- half-Heusler YPtSb, +2% (001) biaxial strain: r²SCAN+SOC calculated VBM–CBM gap 0.0 eV [observed: unstrained YPtSb (F-43m): band gap = 0.16 eV (high-temperature resistivity)]
- HfSi4C5 (space group P3m1), cell parameters taken from TiSi4C5: PBE calculated VBM–CBM gap 1.3 eV
- RbLaAsCl (space group R3m): PBE calculated VBM–CBM gap 1.9 eV
- raspite (PbWO4) (space group P21/c), +0.5% uniaxial strain along [100]: HSE06 calculated VBM–CBM gap 3.6 eV [observed: unstrained PbWO4 (P21/c): optical gap = 3.75 eV (6 K, exciton band from reflectance with Kramers-Kronig analysis)]
- Ca2PI (space group R-3m), -1.2% uniaxial strain along [11-20]: PBE+D3(BJ) calculated VBM–CBM gap 1.5 eV
- S3Cl2 (space group P21/c): PBE+D3(BJ) calculated VBM–CBM gap 1.7 eV
- AgInAsCl (space group P3m1), under biaxial strain of +2% in the (0001) plane, other dimensions fixed: HSE06@PBE calculated VBM–CBM gap 0.9 eV
- W2MoGe3Si3 (space group Cm), uniaxial strain ε = +1.5% along [001]: PBEsol calculated VBM–CBM gap 0.0 eV